Computed values

We ran PBEsol on tetragonal Y3Au2Ga (space group P4/mmm) and found that its mean atomic volume is 22 Å3/atom.
We ran LDA on beta-NiAl (uniaxially strained by +1% along [110]) and found that its mean atomic volume is 11 Å3/atom. Experiment gives unstrained NiAl (Pm-3m) a volume of 11.96 Å³/atom (diffraction).
We ran PET-OMat-S (machine-learned potential) on cubic KSrMgIn (space group F-43m) and found that its mean atomic volume is 36 Å3/atom.
When monoclinic MgAs2O6 (space group C2/m) is calculated with r2SCAN, the mean atomic volume is 12 Å3/atom.
We ran LDA on trigonal ZnSnSe (space group P3m1) and found that its mean atomic volume is 21 Å3/atom.
When cubic MoGa3 (space group Pm-3m) is calculated with PET-OMat-S (machine-learned potential), the mean atomic volume is 16 Å3/atom.
When tetragonal Ca2SnBi (space group P4/mmm) is calculated with HSE06, the mean atomic volume is 30 Å3/atom.
We ran vdW-DF3-opt2 on rhombohedral PdPt (space group R-3m) and found that its mean atomic volume is 15 Å3/atom.